Simulation summary

At the HSE06+D3(BJ) level, the (110) face of B1 strontium telluride (t_film = 18.7 Å) shows a calculated lowest direct bandgap of 2.202 eV. In the lab, bulk SrTe (Fm-3m) shows a smallest direct gap of 3.6 eV (optical spectroscopy). According to r2SCAN+rVV10, Hf3ZrSe8 (P2/m) has a calculated lowest direct bandgap of 0.668 eV. At the PBEsol+D3 level, the (11-20) surface of Cd2SSe (P3m1) (8.4 Å film) shows a calculated lowest direct bandgap of 1.759 eV. According to PBEsol, the (11-20) surface of In3P2As (P3m1) (8.3 Å film) has a calculated lowest direct bandgap of 1.347 eV. According to HSE06@PBE, the (11-20) face of BaSrF4 (R-3m) (t_film = 6.4 Å) has a calculated lowest direct bandgap of 7.172 eV. At the r2SCAN level, a two-dimensional crystal of MoSSe (P-3m1) (2-layer slab) shows a calculated lowest direct bandgap of 1.731 eV. At the LDA level, the (11-20) face of CdSnSeTe (R3m) (t_film = 4.3 Å) shows a calculated lowest direct bandgap of 1.814 eV. According to HSE06@PBE, HfZrO3Te (Pmm2) has a calculated lowest direct bandgap of 1.635 eV. At the PBEsol level, the (001) face of zincospiroffite (Zn2Te3O8) (t_film = 11.5 Å) shows a calculated lowest direct bandgap of 3.259 eV. According to r2SCAN0, the (11-20) surface of YAlInN3 (P3m1) (6.5 Å film) has a calculated lowest direct bandgap of 1.579 eV. At the PBE+D3(BJ) level, a two-dimensional crystal of InGaS2 (P63mc) (3-layer slab) shows a calculated lowest direct bandgap of 1.140 eV. According to r2SCAN, the (110) surface of Na2Mg2SbAs (Pmma) (9.0 Å film) has a calculated lowest direct bandgap of 1.353 eV. At the HSE06 level, beta-germanium(IV) nitride (P63/m) shows a calculated lowest direct bandgap of 3.524 eV. According to SCAN, the (110) surface of CsCl-type CsBr (Pm-3m) (9.0 Å film) has a calculated lowest direct bandgap of 4.620 eV. In experiments on bulk CsBr (Pm-3m), the band gap is 7.3 eV. According to HSE06@PBE, the (11-20) face of Mg2PCl (P3m1) (t_film = 9.9 Å) has a calculated lowest direct bandgap of 2.281 eV. According to LDA, the (001) face of orthorhombic indium monosulfide (t_film = 3.9 Å) has a calculated lowest direct bandgap of 1.418 eV. In experiments on bulk InS (orthorhombic, Pnnm), the smallest direct gap is 2.58 eV (single crystal, 10 K, optical absorption).